DFT results

ytterbium phosphide [Fm-3m] was studied in HSEsol, where its μ_spin(Yb) equals 1.00 Bohr magnetons. When YbP (Fm-3m) is measured, the ordered moment is 0.79 μB (for Yb). monoclinic double perovskite Sr2YbNbO6 was studied in r2SCAN+D4, where its μ_spin(Yb) equals 0.94 Bohr magnetons. Within PBE+D3, NaYbP2S6 [P-1] is found to have a μ_spin(Yb) of 0.53 Bohr magnetons. NaCl-type ytterbium arsenide was studied in vdW-DF3-opt2, where its μ_spin(Yb) equals 0.00 Bohr magnetons. In experiments on YbAs (Fm-3m), the ordered moment is 0.82 μB (for Yb). xenotime ytterbium phosphate was studied in AM05, where its μ_spin(Yb) equals 0.81 Bohr magnetons. Within PBE0, orthoferrite YbFeO3 [Pnma] is found to have a μ_spin(Yb) of 0.99 Bohr magnetons and a μ_spin(Fe) of 3.98 Bohr magnetons. Within RPBE, double perovskite Ba2YbTaO6 is found to have a μ_spin(Yb) of 0.83 Bohr magnetons. K6Yb3P5S20 [C2/c] was studied in revPBE, where its μ_spin(Yb) equals 0.56 Bohr magnetons. Within BLYP, ytterbium titanate [Fd-3m] is found to have a μ_spin(Yb) of 0.77 Bohr magnetons. As measured, Yb2Ti2O7 (Fd-3m) has an ordered moment of 0.87 μB (for Yb, neutron powder diffraction). YbFe2O4 [R-3m] was studied in r2SCAN+rVV10, where its μ_spin(Yb) equals 0.74 Bohr magnetons, its μ_spin(Fe) equals 3.57 Bohr magnetons and its μ_spin(O) equals 0.16 Bohr magnetons. LiYbW2O8 [P2/c] was studied in DFT (PBE), where its μ_spin(Yb) equals 0.81 Bohr magnetons.